Computed values

formula	symmetry	system	method	remark	result	experiment
CdMn3Se4	P3m1	under biaxial strain of +2.4% in the (0001) plane, other dimensions fixed	DFT (PBE)	-	calculated band gap 0.18 eV	-
NbMo3S6Se2	P3m1	-	PBE+D3(BJ)	-	density of states within about 0.4 eV of the Fermi level 0.198 states/eV per atom	-
TiVO4	I-4m2	+2.4% (001) biaxial strain	PW91	-	net magnetic moment 0.17 μB/atom	-
zinc-blende SiGe	-	+1% (001) biaxial strain	DFT-LDA	without LO-TO splitting	highest zone-center phonon frequency 407 cm-1	Si0.5Ge0.5 (diamond-type random alloy, Fd-3m): highest zone-centre phonon 490 cm⁻¹ (film, 300 K, Raman scattering)
LuLaTe6	Amm2	-	PBE+D3(BJ)	-	volume 29.7 Å³/atom	-
PbGePAs	R3m	-	HSE06@PBE	-	calculated band gap 0.78 eV	-
KBe2BO3F2	R32	relaxed from the R32 structure	DFT (PBEsol)	-	volume 11.8 Å³/atom	volume 11.78 Å³/atom (diffraction)
Sc2GeSb2Se7	P-3m1	-	DFT-LDA	-	formation energy -0.83 eV/atom	-
ThGa	Pnma	uniaxial strain ∥ [001]: -0.75%	r2SCAN meta-GGA	-	lattice constant a 16.47 Å; lattice constant b 4.133 Å; lattice constant c 6.026 Å; density 9.772 g/cm³; mean distance to the nearest neighbour 2.875 Å; shortest distance from Th to its first shell of neighbours 3.122 Å	ThGa (Pnma): a = 16.346, b = 4.136, c = 6.053 Å (diffraction, on the paper's own axes)
NbMoS2Se2	Pm	-	GFN1-xTB (tight binding)	without LO-TO splitting	highest zone-center phonon frequency 340 cm-1	-
B5P3As2	R3m	-	GFN1-xTB (tight binding)	-	bulk modulus 160 GPa	-
sodium nickelate	P21/c	+3% (001) biaxial strain	DFT (PBEsol)	-	lattice constant a 5.565 Å; lattice constant b 3.096 Å; lattice constant c 4.955 Å; density 4.653 g/cm³; mean distance to the nearest neighbour 1.998 Å; shortest distance from Na to its first shell of neighbours 2.292 Å	unstrained NaNiO2 (monoclinic low-temperature form, C2/m): density 4.72 g/cm³
LiWO3	Pm-3m	-	PET-OMat-S (machine-learned potential)	without LO-TO splitting	highest zone-center phonon frequency 664 cm-1	-
Cr	Im-3m	at 6 GPa	CHGNet 0.3.0 (machine-learned potential)	-	volume 11.4 Å³/atom	Cr (Im-3m) at ambient pressure: volume 11.99 Å³/atom (diffraction)
VO2(B)	C2/m	+1.6% biaxial strain in the (001) plane	DFT (PBE)	-	volume 11.6 Å³/atom	unstrained VO2 (C2/m): volume 11.42 Å³/atom (diffraction)
WReS2Se2	P-6m2	-	PBE+D3(BJ)	-	density of states within about 0.2 eV of the Fermi level 0.443 states/eV per atom; spin polarisation near the Fermi level 8.22 %; largest spin moment on one atom 0.324 μB	-
tetragonal lithium indate	-	-1.2% (001) biaxial strain	AM05	-	energy relative to the unstrained cell 2.293 meV/atom; mean in-plane stress, positive in tension -2.696 GPa	-
Al2InGaO6	P-6m2	-	r2SCAN0	-	calculated band gap 4.72 eV	-
Hf2ZrGeO8	P-4m2	at 1.5 GPa	DFT (PBE)	-	lattice constant a 3.533 Å; lattice constant c 10.63 Å; density 8.118 g/cm³; mean distance to the nearest neighbour 2.013 Å	-
GaScO3	C2/m	-	DFT (PBE)	-	formation energy -2.71 eV/atom	-
InAgSi2O6	I-42m	external pressure of 8 GPa	DFT (PBE)	-	volume 9.2 Å³/atom	-
Sr2SmFe3O8	P4/mmm	-	PBE+U	-	volume 13.1 Å³/atom	-
Ta3Al5	Pmmm	-	DFT (PBE)	-	volume 16.4 Å³/atom	-
ZrSi3C2Ge2	P3m1	-	PET-OMAD-S (machine-learned potential)	without LO-TO splitting	highest zone-center phonon frequency 795 cm-1	-